| compound | space group | case | method | remark | result | experiment |
|---|---|---|---|---|---|---|
| ZnTe | P6422 | +1.5% biaxial strain in the (0001) plane | MACE-MPA-0 (machine-learned potential) | without LO-TO splitting | maximum zone-center phonon frequency (no LO-TO splitting) 176 cm^-1 | unstrained ZnTe (zinc blende, F-43m): highest zone-centre phonon 177 cm⁻¹ (single crystal, 300 K, off-resonance Raman) |
| cubic Ba$_{2}$BiTaO$_{6}$ | - | - | r²SCAN+D3(BJ)-ATM | - | ΔE$_{f}$ -2.79 eV per atom | - |
| BaSrBi | I4/mmm | -2% biaxial strain in the (001) plane | DFT (PBEsol) | - | cell volume per atom 38.5 A^3/atom | - |
| Ag3 Cu3 Sn2 | Pm | -1% biaxial strain in the (100) plane | DFT (PBEsol) | - | density of states N(E) averaged over approximately E$_{F}$ ± 0.2 eV 0.275 states/eV per atom; strain energy per atom 1.371 meV/atom; average in-plane stress (σ$_{xx}$ + σ$_{yy}$)/2 (tensile > 0) -1.367 GPa | - |
| PbSi3C4 | Amm2 | - | GFN1-xTB (tight binding) | - | minimum optical phonon frequency ω$_{min}$ at the Γ point (imaginary modes negative) 118.9 cm^-1 | - |
| Co1 Fe1 Ni6 | P4/mmm | - | DFT (PBE) | - | net magnetization 1.05 μB/atom | - |
| Ga1 In3 Se4 | P3m1 | - | PBE0@PBE | - | computed E$_{g}$ 1.63 eV | - |
| NbMo2GeSi5 | Cm | - | r2SCAN meta-GGA | - | volumetric mass density 6.539 g cm⁻³; avg. NN distance r$_{NN}$ 2.620 angstrom; cell length a 12.19 angstrom; cell parameter along the b axis 4.588 angstrom; c 4.609 angstrom; β (conventional cell) 101.2 ° | - |
| Ca1 Ge1 Li2 O4 | I-42m | -1.5% biaxial strain in the (001) plane | SevenNet-l3i5 (machine-learned potential) | - | strain energy per atom 2.027 meV/atom; average in-plane stress (σ$_{xx}$ + σ$_{yy}$)/2 (tensile > 0) -1.825 GPa | - |
| Hf1 Ni2 Sn2 Zr1 | R3m | +1.5% biaxial strain in the (11-20) plane | rev-vdW-DF2 | - | computed E$_{g}$ 0.33 eV | - |
| Ba1 Nb2 O11 P2 | R-3m | - | DFT (PBE) | - | computed E$_{g}$ 2.07 eV | band gap 3.55 eV (powder, UV/Vis spectroscopy) |
| rock salt ErS | - | -1.2% uniaxial strain along [001] | DFT (PBE) | not the ground state | density of states N(E) averaged over approximately E$_{F}$ ± 0.2 eV 3.576 states/eV per atom; avg. Fermi velocity v$_{F}$ 0.612 10⁵ m/s; spin polarisation in the vicinity of the Fermi level -94.25 %; maximum local spin moment 2.306 Bohr magnetons; strain energy per atom 1.981 meV/atom; applied uniaxial stress (σ > 0 for tension) -2.353 GPa | - |
| As2 Hg1 O6 | P-31m | - | MACE-MPA-0 (machine-learned potential) | - | isotropic shear modulus μ (Hill approximation) 39.14 GPa; E$_{Hill}$ 106.8 GPa; elastic stiffness constant C$_{11}$ 272.4 GPa; elastic stiffness constant C$_{12}$ 140.3 GPa; elastic stiffness constant C$_{13}$ 69.68 GPa; elastic stiffness constant C$_{33}$ 152.6 GPa | - |
| Ni1 Si2 Ta1 | Pmn2$_{1}$ | - | rSCAN | - | density of states N(E) averaged over approximately E$_{F}$ ± 0.2 eV 0.486 states/eV per atom | - |
| Eu6Zn23Si | Fm-3m | - | PBE+U | - | cell volume per atom 19.6 A^3/atom | - |
| N3 Nb2 Ti1 | P-3m1 | on the lattice of HfNb2N3 | r2SCAN meta-GGA | - | density of states N(E) averaged over approximately E$_{F}$ ± 0.2 eV 0.483 states/eV per atom | - |